Computed values

We ran PET-MAD-S 1.6 (machine-learned potential) on Sr3BPO3 in P63/mmc and found that its mean lattice thermal conductivity at 300 K is 3.168 W/(m K), its lattice thermal conductivity across the c axis at 300 K is 3.301 W/(m K), its lattice thermal conductivity along the c axis at 300 K is 2.903 W/(m K) and its mean lattice thermal conductivity at 300 K with a single isotope of each element is 3.188 W/(m K).
When MgCdO2 in R3m (+1.2% isotropic strain within the (0001) plane) is calculated with PET-OMat-S (machine-learned potential), the mean lattice thermal conductivity at 300 K is 22.74 W/(m K), the lattice thermal conductivity across the c axis at 300 K is 26.02 W/(m K), the lattice thermal conductivity along the c axis at 300 K is 16.18 W/(m K) and the mean lattice thermal conductivity at 300 K with a single isotope of each element is 24.44 W/(m K).
When HgZn4S4Te in R3m is calculated with r2SCAN meta-GGA (remark: doubtful), the mean lattice thermal conductivity at 300 K is 2.610 W/(m K), the lattice thermal conductivity across the c axis at 300 K is 3.465 W/(m K), the lattice thermal conductivity along the c axis at 300 K is 0.899 W/(m K) and the mean lattice thermal conductivity at 300 K with a single isotope of each element is 2.688 W/(m K).
We ran PET-OMAD-S (machine-learned potential) on In2TeS in Pmn21 (uniaxial strain ∥ [001]: +1.2%) and found that its mean lattice thermal conductivity at 300 K is 1.649 W/(m K) and its mean lattice thermal conductivity at 300 K with a single isotope of each element is 1.655 W/(m K).
We ran PET-OMat-S+D3(BJ) (machine-learned potential) on wurtzite ZnO (+1.5% [0001]/[11-20] shear strain) and found that its mean lattice thermal conductivity at 300 K is 44.69 W/(m K), its lattice thermal conductivity across the c axis at 300 K is 42.41 W/(m K), its lattice thermal conductivity along the c axis at 300 K is 49.26 W/(m K) and its mean lattice thermal conductivity at 300 K with a single isotope of each element is 49.66 W/(m K). As measured, unstrained ZnO (P63mc) has a thermal conductivity of 54 W/(m K) (300 K, handbook value), a thermal conductivity of 42 W/(m K) (in the basal plane, 295 K, time-domain thermoreflectance) and a thermal conductivity of 54 W/(m K) (single crystal, along c, 300 K).
We ran GGA-PBEsol on Li2O in P42/mnm (+1% biaxial strain in the (001) plane) (remark: doubtful) and found that its mean lattice thermal conductivity at 300 K is 19.40 W/(m K) and its mean lattice thermal conductivity at 300 K with a single isotope of each element is 20.07 W/(m K).
When Mg4Zn3O7 in I4/mmm is calculated with r2SCAN meta-GGA, the mean lattice thermal conductivity at 300 K is 11.78 W/(m K), the lattice thermal conductivity across the c axis at 300 K is 13.58 W/(m K) and the mean lattice thermal conductivity at 300 K with a single isotope of each element is 12.05 W/(m K).
When TlSe-type TlInTe2 (pressurized to 4.5 GPa) is calculated with PET-OMAD-S (machine-learned potential), the mean lattice thermal conductivity at 300 K is 1.169 W/(m K), the lattice thermal conductivity across the c axis at 300 K is 0.992 W/(m K), the lattice thermal conductivity along the c axis at 300 K is 1.522 W/(m K) and the mean lattice thermal conductivity at 300 K with a single isotope of each element is 1.173 W/(m K). As measured, TlInTe2 (I4/mcm) at ambient pressure has a thermal conductivity of 0.5 W/(m K) (295 K). As measured, TlInTe2 (TlSe type, I4/mcm) at ambient pressure has a thermal conductivity of 0.5 W/(m K).
When InSb-I is calculated with GGA-PBEsol, the mean lattice thermal conductivity at 300 K is 13.41 W/(m K) and the mean lattice thermal conductivity at 300 K with a single isotope of each element is 13.49 W/(m K). When it is measured, the thermal conductivity is 18 W/(m K) (1e+17 carriers per cm³, 273 K, n-type).
We ran PET-OMAD-S (machine-learned potential) on TlInS2-II in R-3m and found that its mean lattice thermal conductivity at 300 K is 1.317 W/(m K), its lattice thermal conductivity across the c axis at 300 K is 1.425 W/(m K), its lattice thermal conductivity along the c axis at 300 K is 1.103 W/(m K) and its mean lattice thermal conductivity at 300 K with a single isotope of each element is 1.319 W/(m K).
When Al3PAs2 in P3m1 (-1% uniaxial strain along [1-100]) is calculated with PET-OMAD-S (machine-learned potential), the mean lattice thermal conductivity at 300 K is 42.54 W/(m K), the lattice thermal conductivity across the c axis at 300 K is 47.19 W/(m K), the lattice thermal conductivity along the c axis at 300 K is 33.25 W/(m K) and the mean lattice thermal conductivity at 300 K with a single isotope of each element is 42.54 W/(m K).
We ran PET-OMat-S (machine-learned potential) on zincblende GaN in F-43m and found that its mean lattice thermal conductivity at 300 K is 186.5 W/(m K) and its mean lattice thermal conductivity at 300 K with a single isotope of each element is 265.9 W/(m K). As measured, GaN (P63mc) has a thermal conductivity of 230 W/(m K) (295 K).
We ran PET-OMAD-S (machine-learned potential) on zabuyelite (Li2CO3) in C2/c and found that its mean lattice thermal conductivity at 300 K is 5.750 W/(m K) and its mean lattice thermal conductivity at 300 K with a single isotope of each element is 5.783 W/(m K). When it is measured, the thermal conductivity is 1.463 W/(m K) (solid).
When chalcopyrite CuInS2 in I-42d is calculated with PET-MAD-S 1.6 (machine-learned potential), the mean lattice thermal conductivity at 300 K is 6.664 W/(m K), the lattice thermal conductivity across the c axis at 300 K is 6.364 W/(m K), the lattice thermal conductivity along the c axis at 300 K is 7.264 W/(m K) and the mean lattice thermal conductivity at 300 K with a single isotope of each element is 6.682 W/(m K). In the lab, it shows a thermal conductivity of 0.037 W/(cm K) (chalcopyrite).
When Li2TaNbO4 in P-6m2 (superlattice with 1/1 periodicity) is calculated with PET-OMat-S+D3(BJ) (machine-learned potential), the mean lattice thermal conductivity at 300 K is 19.60 W/(m K), the lattice thermal conductivity across the c axis at 300 K is 27.95 W/(m K), the lattice thermal conductivity along the c axis at 300 K is 2.909 W/(m K) and the mean lattice thermal conductivity at 300 K with a single isotope of each element is 19.80 W/(m K).
We ran PET-MAD-S 1.6+D3(BJ) (machine-learned potential) on wurtzite MgTe in P63mc (pressurized to 4 GPa) and found that its mean lattice thermal conductivity at 300 K is 5.793 W/(m K), its lattice thermal conductivity across the c axis at 300 K is 5.436 W/(m K), its lattice thermal conductivity along the c axis at 300 K is 6.508 W/(m K) and its mean lattice thermal conductivity at 300 K with a single isotope of each element is 5.972 W/(m K).
We ran PET-OMat-S (machine-learned potential) on LiO in P-62m (pressurized to 6 GPa) and found that its mean lattice thermal conductivity at 300 K is 7.600 W/(m K), its lattice thermal conductivity across the c axis at 300 K is 6.614 W/(m K), its lattice thermal conductivity along the c axis at 300 K is 9.574 W/(m K) and its mean lattice thermal conductivity at 300 K with a single isotope of each element is 7.630 W/(m K).
When cubic GaSb is calculated with r2SCAN meta-GGA, the mean lattice thermal conductivity at 300 K is 37.84 W/(m K) and the mean lattice thermal conductivity at 300 K with a single isotope of each element is 38.83 W/(m K). Experiment gives it a thermal conductivity of 0.35 W/(cm K) (cubic, 298 K).
When HfSi2GeO8 in Cmm2 is calculated with r2SCAN meta-GGA (remark: doubtful), the mean lattice thermal conductivity at 300 K is 7.622 W/(m K) and the mean lattice thermal conductivity at 300 K with a single isotope of each element is 7.667 W/(m K).
We ran r2SCAN meta-GGA on BeHg3S4 in I-42m (remark: doubtful) and found that its mean lattice thermal conductivity at 300 K is 0.776 W/(m K), its lattice thermal conductivity across the c axis at 300 K is 0.839 W/(m K), its lattice thermal conductivity along the c axis at 300 K is 0.649 W/(m K) and its mean lattice thermal conductivity at 300 K with a single isotope of each element is 0.776 W/(m K).
We ran PET-OMat-S (machine-learned potential) on antifluorite Na2S and found that its mean lattice thermal conductivity at 300 K is 4.527 W/(m K) and its mean lattice thermal conductivity at 300 K with a single isotope of each element is 4.536 W/(m K).
We ran PET-OMAD-S (machine-learned potential) on In3NO3 in R-3m and found that its mean lattice thermal conductivity at 300 K is 17.89 W/(m K), its lattice thermal conductivity across the c axis at 300 K is 16.70 W/(m K), its lattice thermal conductivity along the c axis at 300 K is 20.29 W/(m K) and its mean lattice thermal conductivity at 300 K with a single isotope of each element is 17.92 W/(m K).
We ran PET-MAD-S 1.6 (machine-learned potential) on SnSi7 in P-4m2 (+1.2% isotropic strain within the (001) plane) and found that its mean lattice thermal conductivity at 300 K is 44.35 W/(m K), its lattice thermal conductivity across the c axis at 300 K is 54.25 W/(m K), its lattice thermal conductivity along the c axis at 300 K is 24.54 W/(m K) and its mean lattice thermal conductivity at 300 K with a single isotope of each element is 48.66 W/(m K).
We ran PET-OMat-S (machine-learned potential) on GeC in P42/mnm and found that its mean lattice thermal conductivity at 300 K is 155.0 W/(m K), its lattice thermal conductivity across the c axis at 300 K is 134.0 W/(m K), its lattice thermal conductivity along the c axis at 300 K is 197.0 W/(m K) and its mean lattice thermal conductivity at 300 K with a single isotope of each element is 234.3 W/(m K).